First-principles data

| compound | space group | case | method | remark | result | experiment |
|---|---|---|---|---|---|---|
| gallium monosulfide | R3̄m, rhombohedral | lead incorporated on the sulfur sublattice (Pb_S), 1 in 14 | DD-r²SCANH | - | calculated widest DOS gap near the Fermi level E_F 1.221 eV; calculated gap between the highest occupied and lowest unoccupied levels 1.221 eV | GaS (3-layer polytype, R-3m): band gap = 2.55 eV (film, room-temperature photoluminescence) |
| TaNbMo₂P₄ | P3m1, trigonal | neutral phosphorus vacancy (V_P) (site 7 of 8), 48-atom cell | r2SCAN | - | DOS within ~0.4 eV of E_F 0.457 states/eV per atom | - |
| Sc₂PdZn₆ | C2/m, monoclinic | (100) surface plane, 9.0 Å film | r2SCAN | - | work function Φ 3.68 eV | - |
| Sc₂Pd₂Ag | P4/mbm, tetragonal | neutral boron interstitial defect (Bᵢ), 30-atom cell | r2SCAN | - | DOS within ~0.4 eV of E_F 0.576 states/eV per atom | - |
| InGa₇P₂As₆ | Cmm2, orthorhombic | - | r2SCAN | - | lattice constant a 8.010 Å; length of lattice vector b 8.012 Å; c 11.35 Å | - |
| Ca₃PdAl₃Ge₂ | P31m, trigonal | arsenic incorporated on the germanium sublattice (As_Ge), 1 in 6 | r2SCAN | - | DOS within ~0.4 eV of E_F 0.293 states/eV per atom | - |
| Mg₄RhNi | P4/mmm, tetragonal | (110) surface plane, 4.4 Å film | PBEsol+DMFT | - | maximum long-time d-shell magnetic moment in the paramagnetic phase 0.070 μB; maximum equal-time d-shell moment 0.900 μB; mass enhancement m*/m 1.133 | - |
| Mg₃Hf₂ | R3̄m, rhombohedral | neutral hafnium vacancy (V_Hf), 35-atom cell | r2SCAN | - | DOS within ~0.4 eV of E_F 0.607 states/eV per atom | - |
| Mg₂Pd₂In₃ | C2/m, monoclinic | (100) surface plane, 9.1 Å film | optB88-vdW | - | calculated energy gap 0.00 eV | - |
| tungsten tetraboride | Immm, orthorhombic | - | r2SCAN | - | E_form -0.12 eV/atom | - |
| SrMgPd₄Sn₂ | R3̄m, rhombohedral | (112̄0) surface plane, 6.8 Å film | rev-vdW-DF2 | doubtful: it includes the strain energy of another functional's geometry | specific surface energy 0.97 J/m^2 | - |
| aragonite CaCO3 | Pnma | (001) surface, 7.9 Å film | r2SCAN | - | electron affinity χ 0.48 eV | - |
| Ti₂Pd₂Ag | - | (100)-cut slab, about 15 Å thick (on the ordered crystal's own axes) | HSE06 | doubtful: the cells may be in different spin or electronic states, so their differences needn't come from the stated change | DOS within ~0.2 eV of E_F 0.646 states/eV per atom | - |
| RbNa₂Au₃Bi₂ | R3̄m, rhombohedral | strontium incorporated on the rubidium sublattice (Sr_Rb), 1 in 4 | vdW-DF | - | calculated gap between the highest occupied and lowest unoccupied levels 0.000 eV | - |
| LiAg₂SbSe₄ | I4̄, tetragonal | - | HSE06 | doubtful | calculated widest DOS gap near the Fermi level E_F 1.176 eV | - |
| dilithium peroxide | P6̄m2, hexagonal | - | WC | - | elastic constant C11 170.8 GPa; elastic constant C12 62.80 GPa; elastic constant C13 0.23 GPa; elastic constant C33 235.5 GPa | - |
| TaVMoC2 | R3m | neutral V-on-Mo antisite, 35-atom cell, from the pure elements | PET-MAD-S 1.6 (machine-learned potential) | - | formation energy E_f -0.73 eV | - |
| GeSeTe | P2₁/m, monoclinic | 2D sheet, 1 layer | optPBE-vdW | doubtful: it includes the strain energy of another functional's geometry | E_form 0.04 eV/atom | - |
| SnGeSTe | Pm, monoclinic | 2D sheet, 1 layer | LDA | doubtful | VBM depth below vacuum 4.52 eV | - |
| stannite Cu₂HgSiTe₄ | - | palladium incorporated on the copper sublattice (Pd_Cu), 1 in 8 | HSE06 | - | calculated widest DOS gap near the Fermi level E_F 0.516 eV; calculated gap between the highest occupied and lowest unoccupied levels 0.000 eV | - |
| La₄Au₃Ag | Pm, monoclinic | zinc incorporated on the silver sublattice (Zn_Ag), 1 in 4 | HSE06 | - | DOS within ~0.4 eV of E_F 0.699 states/eV per atom | - |
| MgSnPAs | Cc, monoclinic | (010) surface plane, 12.7 Å film | optPBE-vdW | - | VBM depth below vacuum 5.51 eV | - |
| Ti₂Ru₃Sb₂ | R3m, rhombohedral | (112̄0) surface plane, 4.4 Å film | r2SCAN | - | electron affinity χ 4.01 eV | - |
| Cu₅Sb | - | (010)-cut slab, about 8 Å thick | LDA | - | calculated energy gap 0.00 eV | - |
| Sr₂H₃B₅O₁₁ | C2, monoclinic | nitrogen incorporated on the oxygen sublattice (N_O) (site 6 of 6), 1 in 22 | HSE06 | - | ΔE_sub 5.16 eV | - |
| Hf5Si3 | P63/mcm | Cu substituting for Si, 1 in 12 | PBEsol | - | DOS within ~0.4 eV of E_F 0.520 states/eV per atom | - |
| K₂ScTlCl₆ | R3, rhombohedral | - | r2SCAN | - | lattice constant a 7.563 Å; c 19.15 Å | - |
| Ca₃Co₂O₆ | R3̄c, rhombohedral | platinum incorporated on the cobalt sublattice (Pt_Co) (site 1 of 2), 1 in 8 | HSE06 | - | calculated gap between the highest occupied and lowest unoccupied levels 0.267 eV; net magnetic moment of the simulation cell (spin only) 11 μB; maximum site-projected spin moment 3.008 μB | - |
| Mo4Al3 | I4/mmm | - | r2SCAN | - | DOS within ~0.4 eV of E_F 0.494 states/eV per atom | - |
| Sc₃Pt₂Sn₃ | P6̄2m, hexagonal | (101̄0) surface plane, 19.3 Å film | PBEsol | - | specific surface energy 1.50 J/m^2 | - |
| CaPd₃Au₂ | P6/mmm, hexagonal | platinum incorporated on the palladium sublattice (Pt_Pd), 11.1% Pt | HSE06 | - | DOS within ~0.4 eV of E_F 0.338 states/eV per atom | - |
| PoHgSe₂ | C2/m, monoclinic | 2D sheet, 1 layer | HSE06+D3 | - | calculated energy gap 2.24 eV | - |